First-principles data

compound & symmetry & system & theory & remark & result & experiment \\
\hline
Ba1 Cd1 Cu1 & P-6m2, hexagonal & - & BLYP & - & elastic Debye temperature θ_D 163.9 K & - \\
Ba3Lu2O7 & I4/mmm & at 12 GPa & r²SCAN & - & softest optical mode frequency at q = 0 (negative if unstable) 61.86 cm^-1 & - \\
Fe1 Ga1 Rh1 Zr1 & F-43m, cubic & biaxially strained by +1.5% in the (001) plane & HSE06 & doubtful & theoretical band gap 0.7 eV & - \\
Cs2 F6 Pt1 & Fm-3m, cubic & - & HSE06 & - & theoretical band gap 5.0 eV & - \\
Ge2 O8 Si1 Sn1 & P2/m, monoclinic & - & PBEsol & - & static dielectric constant κ 13 & - \\
Au1 Cu1 Rb2 Se2 & C2/m, monoclinic & constrained to the Cs2AuCuSe2 lattice & HSE06 & - & theoretical band gap 2.3 eV & - \\
Kr & Pm-3n, cubic & - & HSE06+D3 & - & theoretical band gap 8.5 eV & Kr (Fm-3m): band gap = 11.6 eV (exciton series limit in absorption and reflection) \\
As1 Ga4 In2 N1 P4 & P1, triclinic & biaxially strained by -1% in the (100) plane & HSE06 & - & theoretical E_g (direct) 1.107 eV; total energy per atom referenced to zero strain 2.079 meV/atom; half-trace of the in-plane stress tensor (compression negative) -1.635 GPa & - \\
Zr4Rh4BiSb3 & P-43m & - & optB88-vdW & - & reciprocal of the direction-averaged inverse hole effective mass 0.412 mₑ; energy of mixing ΔE_mix (reference states: ZrRhSb and ZrRhBi, both in space group F-43m) 1.854 meV/atom & - \\
Be1 Te1 & F-43m, cubic & - & HSE06 & - & theoretical band gap 2.7 eV & band gap = 2.8 eV (indirect) \\
Ca5 Se4 Te1 & I4/m, tetragonal & (001) in-plane biaxial strain of -3%, no out-of-plane cell relaxation & r2SCAN+D3(BJ)-ATM & - & total energy per atom referenced to zero strain 22.79 meV/atom; half-trace of the in-plane stress tensor (compression negative) -4.916 GPa & - \\
Hg1 S1 Te3 Zn3 & P3m1, trigonal & - & Stillinger-Weber (force field) & - & mean atomic volume 27 Å3/atom & - \\
Ba2CuAgO8 & P1 & - & LDA & - & mean atomic volume 14 Å3/atom & - \\
Ca1 Ga3 Zn2 & P6/mmm, hexagonal & - & HSE06 & - & density of states N(E) averaged over approximately E_F ± 0.2 eV 0.313 states/eV per atom & - \\
Ni2 Sn1 Zr2 & Cmmm, orthorhombic & - & SOGGA & - & density of states N(E) averaged over approximately E_F ± 0.2 eV 0.630 states/eV per atom & - \\
Al4 Co1 Rh2 & R-3m, rhombohedral & - & r²SCAN & - & softest optical mode frequency at q = 0 (negative if unstable) 107.6 cm^-1 & - \\